r2SCAN+D3(BJ)-ATM run on Sr2ZrSnO6 in #12 finished: mean electron mass = 0.53 m_e
r2SCAN+SOC run on K4Ca4Bi3As in #107 (remark: doubtful: it includes the strain energy of another functional's geometry) finished: energy of mixing from KCaAs and KCaBi in the P4/nmm structure = 7.282 meV/atom
PBEsol run on K4CdAs2 in #166 finished: hole mass (harmonic mean over directions) = 1.877 m_e
PET-MAD-S 1.6 (machine-learned potential) run on ZnMoN2 in P63mc, +1% biaxial strain in the (10-10) plane (remark: without LO-TO splitting) finished: top optical phonon = 818 cm-1
r2SCAN run on Cd3HgZn3Te7 in #160 finished: mean electron mass = 0.08 m_e
PBEsol run on CaZrN2 in #166, (0001) biaxial strain, ε = -0.5% finished: energy relative to the unstrained cell = 0.911 meV/atom, mean in-plane stress, positive in tension = -2.198 GPa
r2SCAN+SOC run on Ta5Mo3 in Cmmm finished: volume = 17.0 Å³/atom
MVS run on CGe2Si5 in #25 finished: density of states within about 0.2 eV of the Fermi level = 0.024 states/eV per atom
HSE06 run on TiIrPtCo in #47 finished: transverse speed of sound in a polycrystal = 3.385 km/s, elastic Debye temperature = 470.9 K
PBEsol run on VCuAl in P4/nmm finished: density of states within about 0.4 eV of the Fermi level = 0.578 states/eV per atom
SevenNet-l3i5 (machine-learned potential) run on Cr2InB2 in Cmmm finished: volume = 11.3 Å³/atom
PBEsol run on WNi2Ag in #123 finished: phonon-limited resistivity at 300 K = 9.7 μΩ cm
N12-SX run on SrCaAuAs in F-43m finished: volume = 25.7 Å³/atom
SOGGA11 run on HfMoSi2C4 in #156, (0001) biaxial strain, ε = +1% finished: volume = 12.5 Å³/atom
r2SCAN run on Cs2Cd2SnTe4 in #12, [100] axis strained uniaxially by -3% finished: longest distance from Te to its first shell of neighbours = 3.262 Å, mean transverse strain = 0.659 %
LDA run on Ag3Sn in Pmm2 (remark: doubtful: the k-mesh, or the interpolation on it, may be too coarse) finished: density of states within about 0.2 eV of the Fermi level = 0.290 states/eV per atom
HSE06 run on tetragonal SrTiO3 in #140, +2.4% [110]/[001] shear strain finished: calculated smallest direct gap = 3.351 eV, energy relative to the unstrained cell = 2.545 meV/atom, shear stress = 2.912 GPa; vs experimental value: unstrained SrTiO3 (perovskite, I4/mcm): band gap 3.26 eV (single crystal, 3 K, optical absorption)
PET-MAD-S 1.6 (machine-learned potential) run on V6CN5 in #38 finished: bulk modulus = 271 GPa
MACE-MPA-0 (machine-learned potential) run on Ba4N2HI in #166 finished: volume = 28.5 Å³/atom
HSE06 run on Sr2CaPbTe4 in #10 finished: calculated smallest direct gap = 2.806 eV, hole mass (harmonic mean over directions) = 0.916 m_e, shear modulus (Hill average) = 22.64 GPa, Young's modulus (Hill average) = 56.50 GPa, Poisson's ratio (Hill average) = 0.248, longitudinal speed of sound in a polycrystal = 3.526 km/s
PBEsol run on MgCd2BeS4 in #6 finished: static permittivity = 8.7
PBEsol+DMFT run on CoNi3Mn2 in P2/m, on the lattice of CoNi3Al2 finished: calculated band gap = 0.00 eV
rev-vdW-DF2 run on MnFe3Au2C2 in Pm (remark: doubtful: it includes the strain energy of another functional's geometry) finished: energy of formation = 0.04 eV/atom
r2SCAN run on ZrTa5C6 in P-3m1 finished: energy of formation = -0.81 eV/atom
rSCAN run on Ir5Pt in #123 finished: calculated band gap = 0.00 eV
PET-OMat-S (machine-learned potential) run on TiVCo2P2 in P-4m2 finished: shear modulus (Hill average) = 94.55 GPa, Young's modulus (Hill average) = 238.8 GPa, elastic constant C11 = 301.4 GPa, elastic constant C12 = 89.71 GPa, elastic constant C13 = 113.2 GPa, elastic constant C33 = 276.1 GPa
LDA run on Al4PAs3 in #38 finished: hole mass (harmonic mean over directions) = 0.261 m_e
BEEF-vdW run on La4CoIr3Ge4 in #121 finished: calculated band gap = 0.00 eV
PBEsol run on In2Ga2NSb3 in #156 finished: volume = 26.4 Å³/atom
PBEsol run on Ta4SnC2As in #187 finished: elastic constant C33 = 312.1 GPa, elastic constant C44 = 132.2 GPa, Poisson's ratio (Hill average) = 0.294, longitudinal speed of sound in a polycrystal = 5.018 km/s, transverse speed of sound in a polycrystal = 2.710 km/s, elastic Debye temperature = 367.9 K
PBEsol run on Co4PdPt3 in #139 finished: lowest optical phonon at the zone centre (negative if imaginary) = 21.16 cm⁻¹
LDA run on Au2Ag2In3Sn5 in Fmm2 (remark: doubtful: it includes the strain energy of another functional's geometry) finished: energy of formation = -0.11 eV/atom